We ran PBEsol on InTi₃C in #221 (at the lattice parameters of Sc₃InC) and found that its bulk modulus is 56 GPa.
When CuAgBr₂ in #160 (uniaxially strained by +1.5% along [0001]) is calculated with GFN1-xTB (tight binding), the CBM effective mass is 0.52 mₑ.
When cubic BaF₂ (biaxially strained by -3% in the (110) plane) is calculated with MACE-MPA-0 (machine-learned potential) (remark: without LO-TO splitting), the highest-frequency Γ mode without LO–TO splitting is 261 cm⁻¹. As measured, unstrained BaF2 (fluorite, Fm-3m) has a highest zone-centre phonon of 240.9 cm⁻¹ (single crystal, 300 K, Raman spectroscopy).
When Al₈ScEu in #12 (uniaxially strained by -2.25% along [010]) is calculated with PBEsol, the net magnetization is 0.7 μ_B/atom.
We ran PBE+D3(BJ) on Al₂AsP in #166 and found that its DOS near EF (about ±0.2 eV) is 0.310 states/eV per atom and its mean Fermi velocity ⟨vF⟩ is 7.242 10⁵ m/s.
When rock-salt BaS in Fm-3m is calculated with GW (G0W0 from PBE), the calculated electronic band gap is 3.5 eV. When it is measured, the band gap is 4.0 eV.
When TaTiO₄ in #65 is calculated with rSCAN, the net magnetization is 0.1 μ_B/atom.
We ran PBEsol on Si₃CGe₂ in #156 (biaxially strained by +2% in the (0001) plane) (remark: doubtful) and found that its DOS near EF (about ±0.2 eV) is 0.118 states/eV per atom.
When Ga₂NiMn in #225 is calculated with PBE, the calculated electronic band gap is 0.0 eV.
We ran MACE-MPA-0 (machine-learned potential) on CoLiF₄ in #14 (uniaxially strained by -1% along [100]) (remark: not the ground state) and found that its strain energy is 0.191 meV per atom and its uniaxial stress σ (positive in tension) is -0.547 GPa.
We ran PBEsol on Cu₂CoTi in #99 (biaxially strained by +1.5% in the (001) plane) and found that its volume per atom is 12 Å³/atom.
When Cs2RbBiF6 in Fm-3m (+0.8% biaxial strain in the (001) plane) is calculated with PBE, the calculated min. direct gap is 4.831 eV.